compound & space group & system & functional & remark & result & experiment \\
\hline
rutile titanium dioxide & - & (001) in-plane biaxial strain of -1.5% & PET-OMat-S (machine-learned potential) & - & volume 10.5 Å^3/atom & unstrained TiO2 (P42/mnm): volume = 10.41 Å³/atom (diffraction) \\
ReCuPt4Ga2 & R-3m & - & DFT (PBEsol) & doubtful & net magnetization 0.06 μB per atom & - \\
Sn$_5$SbAs$_6$ & Cm, No. 8 & under biaxial strain of +1% in the (100) plane, other dimensions fixed & DFT (PBE) & - & density of electronic states g(E) within roughly 0.4 eV on either side of the Fermi level 0.403 states/eV per atom; strain energy 1.544 meV/atom; average in-plane normal stress (+ tensile, − compressive) 0.879 GPa & - \\
InGaNAs & P3m1, No. 156 & - & PET-MAD-S 1.6+D3(BJ) (machine-learned potential) & without LO-TO splitting & highest Γ-point phonon frequency 646 cm⁻¹ & - \\
beta-TaNO & P21/c & +0.8% biaxial strain in the (010) plane & DFT-LDA & - & calculated E$_g$ 1.88 eV & unstrained TaNO (P21/c): band gap = 2.4 eV (powder, diffuse reflectance) \\
TaNbAsP & Imm2, No. 44 & - & DFT (PBEsol) & - & density of electronic states g(E) within roughly 0.2 eV on either side of the Fermi level 0.181 states/eV per atom & - \\
wurtzite gallium nitride & - & - & GW (G₀W₀@PBE) & - & calculated E$_g$ 2.83 eV & band gap = 3.39 eV (wurtzite, 298 K) \\
HfZr$_2$N$_3$ & P-3m1, No. 164 & - & SevenNet-l3i5 (machine-learned potential) & - & volume 12.1 Å^3/atom & - \\
WMoS$_2$Se$_2$ & Cm, No. 8 & (100) in-plane biaxial strain of -1.5% & PBE+D3(BJ) & doubtful & electron effective mass m* 0.52 m₀ & - \\
WNbS$_4$ & P-6m2, No. 187 & - & rev-vdW-DF2 & - & density of electronic states g(E) within roughly 0.2 eV on either side of the Fermi level 0.427 states/eV per atom & - \\
TiSSe & P-3m1, No. 164 & - & PBE+D3(BJ) & - & DOS(E$_F$) 0.282 states/eV per atom; polycrystalline shear modulus in the Voigt-Reuss-Hill approximation 18.97 GPa; VRH-averaged elastic modulus E 49.84 GPa; second-order elastic constant C$_{11}$ 134.7 GPa; second-order elastic constant C$_{12}$ 45.20 GPa; second-order elastic constant C$_{13}$ 19.49 GPa & - \\
BaNi$_2$GeSi & I4mm, No. 107 & - & WC & doubtful: it includes the strain energy of another functional's geometry & ΔE$_f$ -0.50 eV/atom & - \\
NiAl$_2$ & P-3m1, No. 164 & uniaxial ε_[0001] = -2.4%, ε$_⊥$ = 0 & optB88-vdW & - & density of electronic states g(E) within roughly 0.2 eV on either side of the Fermi level 0.396 states/eV per atom & - \\
MoW3 & Fm-3m & +2% biaxial strain in the (001) plane & DFT (PBEsol) & - & strain energy 19.87 meV/atom; average in-plane normal stress (+ tensile, − compressive) 10.81 GPa & - \\
LiCaCrF6 & P-31c & spins ferromagnetic & r2SCAN meta-GGA & - & largest single-site spin moment (m$_{max}$) 2.846 μB & - \\
CdZnO2 & P3m1 & +2% biaxial strain in the (0001) plane, other dimensions held & MACE-MPA-0+D3(BJ) (machine-learned potential) & without LO-TO splitting & highest Γ-point phonon frequency 499 cm⁻¹ & - \\
zirconia (ZrO$_2$) & Pca2$_1$, No. 29 & - & DFT (PBE) & - & ΔE$_f$ -3.42 eV/atom & ZrO2 (monoclinic, P21/c): formation enthalpy = -3.73 eV/atom (298 K) \\
ordered Sc$_{0.5}$Al$_{0.5}$N & P3m1, No. 156 & - & DFT (PBEsol) & - & average high-frequency dielectric constant 5.945 & - \\
YSi2NbO8 & I-4 & -1.2% biaxial strain in the (001) plane & DFT (PBE) & - & (001) out-of-plane strain 1.237 % & - \\
L12 LaPd$_3$ & - & (001) in-plane biaxial strain of -2% & LDA (VWN) & - & ⟨v$_F$⟩ 7.379 10⁵ m/s & - \\
zirconium ditelluride (ZrTe$_2$) & - & atomically thin sheet & DFT-LDA & - & electron work function 5.10 eV & - \\
ScTaV$_2$Re$_2$ & Imm2, No. 44 & - & MACE-MPA-0 (machine-learned potential) & without LO-TO splitting & highest Γ-point phonon frequency 265 cm⁻¹ & - \\
Fe$_3$PtB$_4$ & Pm, No. 6 & - & BLYP & - & net magnetization 0.26 μB per atom & - \\
ZrNbTa$_2$Si$_4$ & Pmmm, No. 47 & at p = 9 GPa & WC & - & density of electronic states g(E) within roughly 0.2 eV on either side of the Fermi level 0.454 states/eV per atom & - \\